{"compound": "TaRu3", "space_group": "No. 221", "method": "DFT-r2SCAN", "K_0 [GPa]": 300}
{"compound": "NaAlSiTeSe3", "space_group": "No. 1", "method": "r²SCAN+rVV10", "K_0 [GPa]": 20}
{"compound": "Gd2GaHf3N3", "space_group": "No. 12", "method": "DFT-r2SCAN", "K_0 [GPa]": 161}
{"compound": "LiVO3·H2O", "space_group": "No. 11", "method": "r²SCAN+rVV10", "K_0 [GPa]": 59}
{"compound": "InAlP2", "space_group": "No. 26", "method": "r²SCAN+rVV10", "K_0 [GPa]": 81}
{"compound": "indium(III) selenide", "space_group": "No. 160", "method": "DFT-r2SCAN", "K_0 [GPa]": 26, "experimental value": "bulk modulus = 40 GPa (3-layer polytype, powder, synchrotron XRD in diamond anvil cell)"}
{"compound": "Ni5Ta3O12", "space_group": "No. 161", "method": "DFT-r2SCAN", "K_0 [GPa]": 183}
{"compound": "CdNi3F8", "space_group": "No. 148", "method": "r²SCAN+U", "K_0 [GPa]": 125}
{"compound": "cesium graphite", "space_group": "No. 65", "method": "DFT-r2SCAN", "K_0 [GPa]": 102}
{"compound": "Li4Mg24Zn8Hf3O40", "space_group": "P1", "method": "DFT-r2SCAN", "K_0 [GPa]": 154}
{"compound": "VCrB3", "space_group": "No. 63", "method": "DFT-r2SCAN", "K_0 [GPa]": 259}
{"compound": "Tl2UCl5", "space_group": "No. 62", "method": "r²SCAN+rVV10", "K_0 [GPa]": 26}
{"compound": "GeNb2Mo2S8", "space_group": "No. 64", "method": "r²SCAN+rVV10", "K_0 [GPa]": 70}
{"compound": "Nb2VO3", "space_group": "No. 123", "method": "DFT-r2SCAN", "K_0 [GPa]": 243}
{"compound": "In2IrO6", "space_group": "No. 136", "method": "r²SCAN+rVV10", "K_0 [GPa]": 189}
{"compound": "Bi2Si4O11", "space_group": "No. 84", "method": "DFT-r2SCAN", "K_0 [GPa]": 35}
{"compound": "type-I clathrate Ba4Zn3Si20", "method": "DFT-r2SCAN", "K_0 [GPa]": 77}
{"compound": "LaPt12", "space_group": "No. 139", "method": "DFT-r2SCAN", "K_0 [GPa]": 218}
{"compound": "SrCa3Ni13", "space_group": "R3m", "method": "DFT-r2SCAN", "K_0 [GPa]": 106}
{"compound": "Cs4TaIn5P8", "space_group": "No. 23", "method": "r²SCAN+rVV10", "K_0 [GPa]": 29}
{"compound": "CuPt-type InGaP2", "method": "DFT-r2SCAN", "K_0 [GPa]": 75}
{"compound": "S4O11", "space_group": "P21", "method": "DFT-r2SCAN", "K_0 [GPa]": 7}
{"compound": "Ni3Ga2GeSi3", "space_group": "No. 59", "method": "DFT-r2SCAN", "K_0 [GPa]": 149}
{"compound": "Mn3Ge2", "space_group": "No. 166", "method": "DFT-r2SCAN", "K_0 [GPa]": 73}